Task: estimate the r2SCAN+rVV10 result for hexagonal GaTe in P63/mmc.
Answer: lattice thermal conductivity along a at 300 K by the Boltzmann equation in r2SCAN 17.81 W/(m K), lattice thermal conductivity along b at 300 K by the Boltzmann equation in r2SCAN 17.81 W/(m K), lattice thermal conductivity along c at 300 K by the Boltzmann equation in r2SCAN 1.73 W/(m K), free path beyond which half of the heat is carried at 300 K by the Boltzmann equation in r2SCAN 130.0 nm, mean lattice thermal conductivity with one isotope of each element at 300 K by the Boltzmann equation in r2SCAN 13.10 W/(m K) and share of the heat-carrying phonons' scattering that is by four-phonon collisions at 300 K by the Boltzmann equation in r2SCAN 13.4 %
Experiment gives GaTe (C2/m) a thermal conductivity of 8 W/(m K) (single crystal, 300 K, laser flash).

Q: What does r²SCAN give for sulvanite-type copper vanadium telluride in P-43m, no. 215?
A: The lattice thermal conductivity along a at 300 K by the Boltzmann equation in r2SCAN is 6.33 W/(m K), the lattice thermal conductivity along b at 300 K by the Boltzmann equation in r2SCAN is 6.33 W/(m K), the lattice thermal conductivity along c at 300 K by the Boltzmann equation in r2SCAN is 6.33 W/(m K), the free path beyond which half of the heat is carried at 300 K by the Boltzmann equation in r2SCAN is 99.6 nm, the mean lattice thermal conductivity with one isotope of each element at 300 K by the Boltzmann equation in r2SCAN is 6.47 W/(m K) and the share of the heat-carrying phonons' scattering that is by four-phonon collisions at 300 K by the Boltzmann equation in r2SCAN is 12.3 %.

Q: What does r²SCAN give for NaGdPd2F8 in I422 (remark: without scattering by spins)?
A: The lattice thermal conductivity along a at 300 K by the Boltzmann equation in r2SCAN is 2.84 W/(m K), the lattice thermal conductivity along b at 300 K by the Boltzmann equation in r2SCAN is 2.84 W/(m K), the lattice thermal conductivity along c at 300 K by the Boltzmann equation in r2SCAN is 4.08 W/(m K), the mean lattice thermal conductivity with one isotope of each element at 300 K by the Boltzmann equation in r2SCAN is 3.27 W/(m K) and the lattice thermal conductivity in its best direction at 300 K by the Boltzmann equation in r2SCAN is 4.08 W/(m K).

Task: estimate the r²SCAN result for chernovite (yttrium orthoarsenate).
Answer: lattice thermal conductivity along a at 300 K by the Boltzmann equation in r2SCAN 11.10 W/(m K), lattice thermal conductivity along b at 300 K by the Boltzmann equation in r2SCAN 11.10 W/(m K), lattice thermal conductivity along c at 300 K by the Boltzmann equation in r2SCAN 17.96 W/(m K), free path beyond which half of the heat is carried at 300 K by the Boltzmann equation in r2SCAN 36.6 nm, mean lattice thermal conductivity with one isotope of each element at 300 K by the Boltzmann equation in r2SCAN 13.40 W/(m K) and share of the heat-carrying phonons' scattering that is by four-phonon collisions at 300 K by the Boltzmann equation in r2SCAN 5.7 %

Q: What does r2SCAN+rVV10 give for ordered In0.875Al0.125As in F-43m, no. 216?
A: The lattice thermal conductivity along a at 300 K by the Boltzmann equation in r2SCAN is 15.68 W/(m K), the lattice thermal conductivity along b at 300 K by the Boltzmann equation in r2SCAN is 15.68 W/(m K), the lattice thermal conductivity along c at 300 K by the Boltzmann equation in r2SCAN is 15.68 W/(m K), the free path beyond which half of the heat is carried at 300 K by the Boltzmann equation in r2SCAN is 294.3 nm, the mean lattice thermal conductivity with one isotope of each element at 300 K by the Boltzmann equation in r2SCAN is 15.71 W/(m K) and the share of the heat-carrying phonons' scattering that is by four-phonon collisions at 300 K by the Boltzmann equation in r2SCAN is 18.7 %.

Task: estimate the r²SCAN result for BeTe (beryllium telluride) in F-43m, no. 216.
Answer: lattice thermal conductivity along a at 300 K by the Boltzmann equation in r2SCAN 77.62 W/(m K), lattice thermal conductivity along b at 300 K by the Boltzmann equation in r2SCAN 77.62 W/(m K), lattice thermal conductivity along c at 300 K by the Boltzmann equation in r2SCAN 77.62 W/(m K), free path beyond which half of the heat is carried at 300 K by the Boltzmann equation in r2SCAN 162.7 nm, mean lattice thermal conductivity with one isotope of each element at 300 K by the Boltzmann equation in r2SCAN 153.70 W/(m K) and share of the heat-carrying phonons' scattering that is by four-phonon collisions at 300 K by the Boltzmann equation in r2SCAN 10.0 %

Q: What does r²SCAN give for Dy3TlTe2 in Immm, no. 71 (remark: without scattering by electrons; metallic, and in good metals electrons carry most of the heat; the lattice part leaves out scattering by electrons, so may be too high)?
A: The lattice thermal conductivity along a at 300 K by the Boltzmann equation in r2SCAN is 8.52 W/(m K), the lattice thermal conductivity along b at 300 K by the Boltzmann equation in r2SCAN is 14.71 W/(m K), the lattice thermal conductivity along c at 300 K by the Boltzmann equation in r2SCAN is 7.76 W/(m K), the mean lattice thermal conductivity with one isotope of each element at 300 K by the Boltzmann equation in r2SCAN is 10.46 W/(m K) and the lattice thermal conductivity in its best direction at 300 K by the Boltzmann equation in r2SCAN is 14.71 W/(m K).

Q: What does r2SCAN+rVV10 give for Ga2Ag2Te3S in C2, no. 5?
A: The lattice thermal conductivity along a at 300 K by the Boltzmann equation in r2SCAN is 0.78 W/(m K), the lattice thermal conductivity along b at 300 K by the Boltzmann equation in r2SCAN is 0.84 W/(m K), the lattice thermal conductivity along c at 300 K by the Boltzmann equation in r2SCAN is 0.70 W/(m K), the free path beyond which half of the heat is carried at 300 K by the Boltzmann equation in r2SCAN is 10.3 nm, the mean lattice thermal conductivity with one isotope of each element at 300 K by the Boltzmann equation in r2SCAN is 0.75 W/(m K) and the share of the heat-carrying phonons' scattering that is by four-phonon collisions at 300 K by the Boltzmann equation in r2SCAN is 26.0 %.

Q: What does r2SCAN+rVV10 give for MgAl2S4 (magnesium thioaluminate) in Pnma, no. 62?
A: The lattice thermal conductivity along a at 300 K by the Boltzmann equation in r2SCAN is 3.97 W/(m K), the lattice thermal conductivity along b at 300 K by the Boltzmann equation in r2SCAN is 5.93 W/(m K), the lattice thermal conductivity along c at 300 K by the Boltzmann equation in r2SCAN is 7.94 W/(m K), the free path beyond which half of the heat is carried at 300 K by the Boltzmann equation in r2SCAN is 38.4 nm, the mean lattice thermal conductivity with one isotope of each element at 300 K by the Boltzmann equation in r2SCAN is 6.02 W/(m K) and the share of the heat-carrying phonons' scattering that is by four-phonon collisions at 300 K by the Boltzmann equation in r2SCAN is 4.5 %.

Q: What does r²SCAN give for SnIn5Sb3Te in P1, no. 1 (remark: without scattering by electrons)?
A: The lattice thermal conductivity along a at 300 K by the Boltzmann equation in r2SCAN is 5.86 W/(m K), the lattice thermal conductivity along b at 300 K by the Boltzmann equation in r2SCAN is 5.92 W/(m K), the lattice thermal conductivity along c at 300 K by the Boltzmann equation in r2SCAN is 5.87 W/(m K), the mean lattice thermal conductivity with one isotope of each element at 300 K by the Boltzmann equation in r2SCAN is 5.94 W/(m K) and the lattice thermal conductivity in its best direction at 300 K by the Boltzmann equation in r2SCAN is 5.97 W/(m K).

Q: What does r²SCAN give for pyrochlore lanthanum stannate?
A: The lattice thermal conductivity along a at 300 K by the Boltzmann equation in r2SCAN is 7.23 W/(m K), the lattice thermal conductivity along b at 300 K by the Boltzmann equation in r2SCAN is 7.23 W/(m K), the lattice thermal conductivity along c at 300 K by the Boltzmann equation in r2SCAN is 7.23 W/(m K), the free path beyond which half of the heat is carried at 300 K by the Boltzmann equation in r2SCAN is 135.5 nm, the mean lattice thermal conductivity with one isotope of each element at 300 K by the Boltzmann equation in r2SCAN is 7.26 W/(m K) and the share of the heat-carrying phonons' scattering that is by four-phonon collisions at 300 K by the Boltzmann equation in r2SCAN is 6.7 %.

Task: estimate the r²SCAN result for CaZn(CO3)2 in R-3.
Answer: lattice thermal conductivity along a at 300 K by the Boltzmann equation in r2SCAN 4.52 W/(m K), lattice thermal conductivity along b at 300 K by the Boltzmann equation in r2SCAN 4.52 W/(m K), lattice thermal conductivity along c at 300 K by the Boltzmann equation in r2SCAN 3.87 W/(m K), free path beyond which half of the heat is carried at 300 K by the Boltzmann equation in r2SCAN 14.6 nm, mean lattice thermal conductivity with one isotope of each element at 300 K by the Boltzmann equation in r2SCAN 4.33 W/(m K) and share of the heat-carrying phonons' scattering that is by four-phonon collisions at 300 K by the Boltzmann equation in r2SCAN 11.6 %

Q: What does r²SCAN give for γ-dicalcium germanate?
A: The lattice thermal conductivity along a at 300 K by the Boltzmann equation in r2SCAN is 5.09 W/(m K), the lattice thermal conductivity along b at 300 K by the Boltzmann equation in r2SCAN is 7.96 W/(m K), the lattice thermal conductivity along c at 300 K by the Boltzmann equation in r2SCAN is 8.07 W/(m K), the free path beyond which half of the heat is carried at 300 K by the Boltzmann equation in r2SCAN is 48.1 nm, the mean lattice thermal conductivity with one isotope of each element at 300 K by the Boltzmann equation in r2SCAN is 7.17 W/(m K) and the share of the heat-carrying phonons' scattering that is by four-phonon collisions at 300 K by the Boltzmann equation in r2SCAN is 3.3 %.
As measured, Ca2GeO4 (cunyite, Pnma) has a thermal conductivity of 0.03 W/(cm K), or 3 W/(m K) (298 K, Cr4+-doped laser crystal).

Task: estimate the r²SCAN result for YGd3O6 in R-3, no. 148 (remark: without scattering by spins).
Answer: lattice thermal conductivity along a at 300 K by the Boltzmann equation in r2SCAN 10.44 W/(m K), lattice thermal conductivity along b at 300 K by the Boltzmann equation in r2SCAN 10.44 W/(m K), lattice thermal conductivity along c at 300 K by the Boltzmann equation in r2SCAN 9.52 W/(m K), mean lattice thermal conductivity with one isotope of each element at 300 K by the Boltzmann equation in r2SCAN 10.19 W/(m K) and lattice thermal conductivity in its best direction at 300 K by the Boltzmann equation in r2SCAN 10.44 W/(m K)

Q: What does r²SCAN give for ZrAg2Te3 in C2/m, no. 12?
A: The lattice thermal conductivity along a at 300 K by the Boltzmann equation in r2SCAN is 0.85 W/(m K), the lattice thermal conductivity along b at 300 K by the Boltzmann equation in r2SCAN is 1.19 W/(m K), the lattice thermal conductivity along c at 300 K by the Boltzmann equation in r2SCAN is 0.73 W/(m K), the free path beyond which half of the heat is carried at 300 K by the Boltzmann equation in r2SCAN is 46.9 nm, the mean lattice thermal conductivity with one isotope of each element at 300 K by the Boltzmann equation in r2SCAN is 0.93 W/(m K) and the share of the heat-carrying phonons' scattering that is by four-phonon collisions at 300 K by the Boltzmann equation in r2SCAN is 15.1 %.

Task: estimate the r²SCAN result for magnesium aluminium oxide spinel.
Answer: lattice thermal conductivity along a at 300 K by the Boltzmann equation in r2SCAN 35.83 W/(m K), lattice thermal conductivity along b at 300 K by the Boltzmann equation in r2SCAN 35.83 W/(m K), lattice thermal conductivity along c at 300 K by the Boltzmann equation in r2SCAN 35.83 W/(m K), free path beyond which half of the heat is carried at 300 K by the Boltzmann equation in r2SCAN 87.2 nm, mean lattice thermal conductivity with one isotope of each element at 300 K by the Boltzmann equation in r2SCAN 36.28 W/(m K) and share of the heat-carrying phonons' scattering that is by four-phonon collisions at 300 K by the Boltzmann equation in r2SCAN 2.6 %
In the lab, it shows a thermal conductivity of 15 W/(m K) (ceramic).

Task: estimate the r²SCAN result for GaMg2CuS4 in I-42m, no. 121.
Answer: lattice thermal conductivity along a at 300 K by the Boltzmann equation in r2SCAN 6.79 W/(m K), lattice thermal conductivity along b at 300 K by the Boltzmann equation in r2SCAN 6.79 W/(m K), lattice thermal conductivity along c at 300 K by the Boltzmann equation in r2SCAN 5.86 W/(m K), free path beyond which half of the heat is carried at 300 K by the Boltzmann equation in r2SCAN 105.3 nm, mean lattice thermal conductivity with one isotope of each element at 300 K by the Boltzmann equation in r2SCAN 6.55 W/(m K) and share of the heat-carrying phonons' scattering that is by four-phonon collisions at 300 K by the Boltzmann equation in r2SCAN 13.5 %

Task: estimate the r²SCAN result for PdY2BaO5 in P4/mbm, no. 127.
Answer: lattice thermal conductivity along a at 300 K by the Boltzmann equation in r2SCAN 2.87 W/(m K), lattice thermal conductivity along b at 300 K by the Boltzmann equation in r2SCAN 2.87 W/(m K), lattice thermal conductivity along c at 300 K by the Boltzmann equation in r2SCAN 3.81 W/(m K), free path beyond which half of the heat is carried at 300 K by the Boltzmann equation in r2SCAN 8.9 nm, mean lattice thermal conductivity with one isotope of each element at 300 K by the Boltzmann equation in r2SCAN 3.20 W/(m K) and share of the heat-carrying phonons' scattering that is by four-phonon collisions at 300 K by the Boltzmann equation in r2SCAN 10.3 %

Task: estimate the r2SCAN+rVV10 result for spinel Sc2MgTe4.
Answer: lattice thermal conductivity along a at 300 K by the Boltzmann equation in r2SCAN 3.84 W/(m K), lattice thermal conductivity along b at 300 K by the Boltzmann equation in r2SCAN 3.84 W/(m K), lattice thermal conductivity along c at 300 K by the Boltzmann equation in r2SCAN 3.84 W/(m K), free path beyond which half of the heat is carried at 300 K by the Boltzmann equation in r2SCAN 79.0 nm, mean lattice thermal conductivity with one isotope of each element at 300 K by the Boltzmann equation in r2SCAN 3.89 W/(m K) and share of the heat-carrying phonons' scattering that is by four-phonon collisions at 300 K by the Boltzmann equation in r2SCAN 12.3 %

Q: What does r2SCAN+rVV10 give for InAsSe in Pnma, no. 62?
A: The lattice thermal conductivity along a at 300 K by the Boltzmann equation in r2SCAN is 4.19 W/(m K), the lattice thermal conductivity along b at 300 K by the Boltzmann equation in r2SCAN is 10.93 W/(m K), the lattice thermal conductivity along c at 300 K by the Boltzmann equation in r2SCAN is 0.93 W/(m K), the free path beyond which half of the heat is carried at 300 K by the Boltzmann equation in r2SCAN is 49.4 nm, the mean lattice thermal conductivity with one isotope of each element at 300 K by the Boltzmann equation in r2SCAN is 5.39 W/(m K) and the share of the heat-carrying phonons' scattering that is by four-phonon collisions at 300 K by the Boltzmann equation in r2SCAN is 10.0 %.

Task: estimate the r2SCAN+rVV10 result for Gd2Ni2Cl in P-6m2 (remark: without scattering by electrons or spins; metallic, and in good metals electrons carry most of the heat; the lattice part leaves out scattering by electrons, so may be too high).
Answer: lattice thermal conductivity along a at 300 K by the Boltzmann equation in r2SCAN 1.88 W/(m K), lattice thermal conductivity along b at 300 K by the Boltzmann equation in r2SCAN 1.88 W/(m K), lattice thermal conductivity along c at 300 K by the Boltzmann equation in r2SCAN 0.70 W/(m K), mean lattice thermal conductivity with one isotope of each element at 300 K by the Boltzmann equation in r2SCAN 1.50 W/(m K) and lattice thermal conductivity in its best direction at 300 K by the Boltzmann equation in r2SCAN 1.88 W/(m K)

Q: What does r²SCAN give for double perovskite barium magnesium tungstate in Fm-3m, no. 225?
A: The lattice thermal conductivity along a at 300 K by the Boltzmann equation in r2SCAN is 7.58 W/(m K), the lattice thermal conductivity along b at 300 K by the Boltzmann equation in r2SCAN is 7.58 W/(m K), the lattice thermal conductivity along c at 300 K by the Boltzmann equation in r2SCAN is 7.58 W/(m K), the free path beyond which half of the heat is carried at 300 K by the Boltzmann equation in r2SCAN is 38.9 nm, the mean lattice thermal conductivity with one isotope of each element at 300 K by the Boltzmann equation in r2SCAN is 7.66 W/(m K) and the share of the heat-carrying phonons' scattering that is by four-phonon collisions at 300 K by the Boltzmann equation in r2SCAN is 6.0 %.

Q: What does r2SCAN+rVV10 give for MgGeSb2 in I-42d?
A: The lattice thermal conductivity along a at 300 K by the Boltzmann equation in r2SCAN is 8.02 W/(m K), the lattice thermal conductivity along b at 300 K by the Boltzmann equation in r2SCAN is 8.02 W/(m K), the lattice thermal conductivity along c at 300 K by the Boltzmann equation in r2SCAN is 8.11 W/(m K), the free path beyond which half of the heat is carried at 300 K by the Boltzmann equation in r2SCAN is 168.1 nm, the mean lattice thermal conductivity with one isotope of each element at 300 K by the Boltzmann equation in r2SCAN is 8.16 W/(m K) and the share of the heat-carrying phonons' scattering that is by four-phonon collisions at 300 K by the Boltzmann equation in r2SCAN is 16.4 %.

Q: What does r²SCAN give for Sr2GaTaO6 in I4/m?
A: The lattice thermal conductivity along a at 300 K by the Boltzmann equation in r2SCAN is 4.24 W/(m K), the lattice thermal conductivity along b at 300 K by the Boltzmann equation in r2SCAN is 4.24 W/(m K), the lattice thermal conductivity along c at 300 K by the Boltzmann equation in r2SCAN is 5.25 W/(m K), the free path beyond which half of the heat is carried at 300 K by the Boltzmann equation in r2SCAN is 3.5 nm, the mean lattice thermal conductivity with one isotope of each element at 300 K by the Boltzmann equation in r2SCAN is 4.58 W/(m K) and the share of the heat-carrying phonons' scattering that is by four-phonon collisions at 300 K by the Boltzmann equation in r2SCAN is 14.1 %.

Task: estimate the r²SCAN result for La3Ga5ZrO14 in P321.
Answer: lattice thermal conductivity along a at 300 K by the Boltzmann equation in r2SCAN 1.19 W/(m K), lattice thermal conductivity along b at 300 K by the Boltzmann equation in r2SCAN 1.19 W/(m K), lattice thermal conductivity along c at 300 K by the Boltzmann equation in r2SCAN 1.73 W/(m K), free path beyond which half of the heat is carried at 300 K by the Boltzmann equation in r2SCAN 4.0 nm, mean lattice thermal conductivity with one isotope of each element at 300 K by the Boltzmann equation in r2SCAN 1.38 W/(m K) and share of the heat-carrying phonons' scattering that is by four-phonon collisions at 300 K by the Boltzmann equation in r2SCAN 21.0 %

Task: estimate the r2SCAN+rVV10 result for TiS3 (titanium trisulphide) in P2_1/m, no. 11.
Answer: lattice thermal conductivity along a at 300 K by the Boltzmann equation in r2SCAN 7.64 W/(m K), lattice thermal conductivity along b at 300 K by the Boltzmann equation in r2SCAN 15.96 W/(m K), lattice thermal conductivity along c at 300 K by the Boltzmann equation in r2SCAN 1.77 W/(m K), free path beyond which half of the heat is carried at 300 K by the Boltzmann equation in r2SCAN 33.8 nm, mean lattice thermal conductivity with one isotope of each element at 300 K by the Boltzmann equation in r2SCAN 8.48 W/(m K) and share of the heat-carrying phonons' scattering that is by four-phonon collisions at 300 K by the Boltzmann equation in r2SCAN 12.0 %
In the lab, it shows a thermal conductivity of 3.7 W/(m K) (polycrystal, 95% dense, 325 K, laser flash diffusivity) and a thermal conductivity of 3.5 W/(m K) (polycrystal, 95% dense, laser flash diffusivity from 323 K).

Q: What does r²SCAN give for orthorhombic holmium orthochromite (remark: without scattering by spins)?
A: The lattice thermal conductivity along a at 300 K by the Boltzmann equation in r2SCAN is 9.71 W/(m K), the lattice thermal conductivity along b at 300 K by the Boltzmann equation in r2SCAN is 8.65 W/(m K), the lattice thermal conductivity along c at 300 K by the Boltzmann equation in r2SCAN is 9.11 W/(m K), the mean lattice thermal conductivity with one isotope of each element at 300 K by the Boltzmann equation in r2SCAN is 9.19 W/(m K) and the lattice thermal conductivity in its best direction at 300 K by the Boltzmann equation in r2SCAN is 9.71 W/(m K).

Q: What does r²SCAN give for corundum-type Ta2Mg4O9?
A: The lattice thermal conductivity along a at 300 K by the Boltzmann equation in r2SCAN is 7.50 W/(m K), the lattice thermal conductivity along b at 300 K by the Boltzmann equation in r2SCAN is 7.50 W/(m K), the lattice thermal conductivity along c at 300 K by the Boltzmann equation in r2SCAN is 8.49 W/(m K), the free path beyond which half of the heat is carried at 300 K by the Boltzmann equation in r2SCAN is 69.8 nm, the mean lattice thermal conductivity with one isotope of each element at 300 K by the Boltzmann equation in r2SCAN is 7.90 W/(m K) and the share of the heat-carrying phonons' scattering that is by four-phonon collisions at 300 K by the Boltzmann equation in r2SCAN is 4.0 %.

Task: estimate the r2SCAN+rVV10 result for 1T-SnSe2 in P-3m1.
Answer: lattice thermal conductivity along a at 300 K by the Boltzmann equation in r2SCAN 9.68 W/(m K), lattice thermal conductivity along b at 300 K by the Boltzmann equation in r2SCAN 9.68 W/(m K), lattice thermal conductivity along c at 300 K by the Boltzmann equation in r2SCAN 1.49 W/(m K), free path beyond which half of the heat is carried at 300 K by the Boltzmann equation in r2SCAN 31.6 nm, mean lattice thermal conductivity with one isotope of each element at 300 K by the Boltzmann equation in r2SCAN 7.09 W/(m K) and share of the heat-carrying phonons' scattering that is by four-phonon collisions at 300 K by the Boltzmann equation in r2SCAN 5.0 %
Experiment gives it a thermal conductivity of 6.9 W/(m K) (single crystal, in the basal plane, 300 K, laser flash) and a thermal conductivity of 0.9 W/(m K) (single crystal, along c, 300 K, laser flash).

Task: estimate the r²SCAN result for ZnSiAsP in I2_12_12_1, no. 24.
Answer: lattice thermal conductivity along a at 300 K by the Boltzmann equation in r2SCAN 20.62 W/(m K), lattice thermal conductivity along b at 300 K by the Boltzmann equation in r2SCAN 20.12 W/(m K), lattice thermal conductivity along c at 300 K by the Boltzmann equation in r2SCAN 19.06 W/(m K), free path beyond which half of the heat is carried at 300 K by the Boltzmann equation in r2SCAN 302.5 nm, mean lattice thermal conductivity with one isotope of each element at 300 K by the Boltzmann equation in r2SCAN 20.62 W/(m K) and share of the heat-carrying phonons' scattering that is by four-phonon collisions at 300 K by the Boltzmann equation in r2SCAN 6.4 %

Q: What does r²SCAN give for BeHg2Te3 in Cmc2_1, no. 36?
A: The lattice thermal conductivity along a at 300 K by the Boltzmann equation in r2SCAN is 0.64 W/(m K), the lattice thermal conductivity along b at 300 K by the Boltzmann equation in r2SCAN is 0.73 W/(m K), the lattice thermal conductivity along c at 300 K by the Boltzmann equation in r2SCAN is 0.83 W/(m K), the free path beyond which half of the heat is carried at 300 K by the Boltzmann equation in r2SCAN is 67.3 nm, the mean lattice thermal conductivity with one isotope of each element at 300 K by the Boltzmann equation in r2SCAN is 0.73 W/(m K) and the share of the heat-carrying phonons' scattering that is by four-phonon collisions at 300 K by the Boltzmann equation in r2SCAN is 28.3 %.

Q: What does r²SCAN give for Ga4HgAs4Se in R3m, no. 160?
A: The lattice thermal conductivity along a at 300 K by the Boltzmann equation in r2SCAN is 5.64 W/(m K), the lattice thermal conductivity along b at 300 K by the Boltzmann equation in r2SCAN is 5.64 W/(m K), the lattice thermal conductivity along c at 300 K by the Boltzmann equation in r2SCAN is 1.02 W/(m K), the free path beyond which half of the heat is carried at 300 K by the Boltzmann equation in r2SCAN is 20.3 nm, the mean lattice thermal conductivity with one isotope of each element at 300 K by the Boltzmann equation in r2SCAN is 4.16 W/(m K) and the share of the heat-carrying phonons' scattering that is by four-phonon collisions at 300 K by the Boltzmann equation in r2SCAN is 19.8 %.